Calculated properties

ordered Ga<sub>0.25</sub>Al<sub>0.75</sub>N (Cc, #9) by HSE → calculated largest gap near E<sub>F</sub> 4.495 eV, calculated energy separation between the highest filled and lowest empty states 4.495 eV; vs experiment: Ga0.25Al0.75N (alloy, wurtzite, P63mc): band gap = 5.25 eV (film, 300 K, deep-UV photoluminescence)
GdMnGe2O7 (Cmme), F substituting for O (next to 2 Ge), 1 in 28 by HSE → calculated largest gap near E<sub>F</sub> 2.636 eV, calculated energy separation between the highest filled and lowest empty states 0.236 eV, total spin moment per cell 45 μ_B, largest single-site spin moment (m<sub>max</sub>) 6.938 μ_B
Na<sub>2</sub>CrF<sub>4</sub> (P2<sub>1</sub>/c, #14) by DD-r2SCANH → calculated largest gap near E<sub>F</sub> 6.668 eV, calculated energy separation between the highest filled and lowest empty states 6.668 eV, largest single-site spin moment (m<sub>max</sub>) 3.364 μ_B
BiSb5Se3Te6 (P3m1), neutral Se interstitial, 45-atom cell by CAM-B3LYP → calculated largest gap near E<sub>F</sub> 2.869 eV, calculated energy separation between the highest filled and lowest empty states 2.869 eV
In<sub>2</sub>TiO<sub>5</sub> (Cmcm, #63), neutral missing Ti atom, 32-atom supercell by DD-r2SCANH → calculated largest gap near E<sub>F</sub> 3.071 eV, calculated energy separation between the highest filled and lowest empty states 3.071 eV, total spin moment per cell 2 μ_B, largest single-site spin moment (m<sub>max</sub>) 0.645 μ_B
AsS<sub>2</sub>, free-standing 2D crystal by DFT-LDA → calculated largest gap near E<sub>F</sub> 1.619 eV, calculated energy separation between the highest filled and lowest empty states 1.619 eV
Cs<sub>3</sub>RbCd<sub>2</sub>Pb<sub>2</sub> (Pm, #6), Tl-on-Pb substitution (site 2 of 2), substitution level 1/8 by r2SCAN+rVV10 → calculated largest gap near E<sub>F</sub> 0.222 eV, calculated energy separation between the highest filled and lowest empty states 0.222 eV
KSb<sub>2</sub>Se<sub>4</sub> (P-1, #2) by r²SCAN (remark: doubtful: it relaxed to a cell whose proportions differ from the given one's by over 8%) → calculated largest gap near E<sub>F</sub> 1.338 eV, calculated energy separation between the highest filled and lowest empty states 1.338 eV
CsNaPH (P3m1) by DFT-LDA → calculated largest gap near E<sub>F</sub> 0.912 eV, calculated energy separation between the highest filled and lowest empty states 0.912 eV
chalcopyrite CdSiAs<sub>2</sub>, Ag-on-Si substitution, substitution level 1/8 by HSE → calculated largest gap near E<sub>F</sub> 0.868 eV, calculated energy separation between the highest filled and lowest empty states 0.000 eV; vs experiment: undoped CdSiAs2 (chalcopyrite, I-42d): band gap = 1.6 eV (298 K)
Sr3AlO4F (I4/mcm) by GGA-PBEsol → calculated largest gap near E<sub>F</sub> 4.249 eV, calculated energy separation between the highest filled and lowest empty states 4.249 eV
ZnGeO<sub>3</sub> ilmenite, Mn-on-Zn substitution, substitution level 1/8 by HSE → calculated largest gap near E<sub>F</sub> 2.968 eV, calculated energy separation between the highest filled and lowest empty states 2.968 eV, total spin moment per cell 5 μ_B, largest single-site spin moment (m<sub>max</sub>) 4.348 μ_B